| Crystal | Space group | System | measured | Method | Remark | Result |
|---|---|---|---|---|---|---|
| B2 NiMn | Pm-3m | - | a = 2.97 Å (β, cubic, powder, precipitate isolated from aged Fe-Ni-Mn martensite, X-ray diffraction) | PBEsol | - | cell parameter a 2.869 angstrom; ρ 7.993 g/cm³; avg. NN distance rNN 2.484 angstrom; mean separation ⟨d⟩ between manganese and its 8 closest neighbors 2.484 angstrom |
| Cs2HfCl6 | Fm-3m | neutral Hf vacancy, 36-atom cell | undoped Cs2HfCl6 (Fm-3m): optical gap = 5.6 eV (powder, photoluminescence excitation maximum of the intrinsic 375 nm emission) | HSE06@PBE | - | theoretical widest band gap in the vicinity of the Fermi level 2.604 eV; theoretical energy gap between occupied and unoccupied states 2.403 eV; total spin moment ms of the cell 4 μ_B; maximum atom-resolved spin moment 0.393 μ_B |
| TaNbP2(010) slab | Imm2, No. 44 | 10.0 Å film | - | PBE | - | surface energy σ 2.7 J/m2 |
| FeTeS(010) slab | Pmn2_1, No. 31 | 14.6 Å film | - | r2SCAN | doubtful | WF 5.1 eV |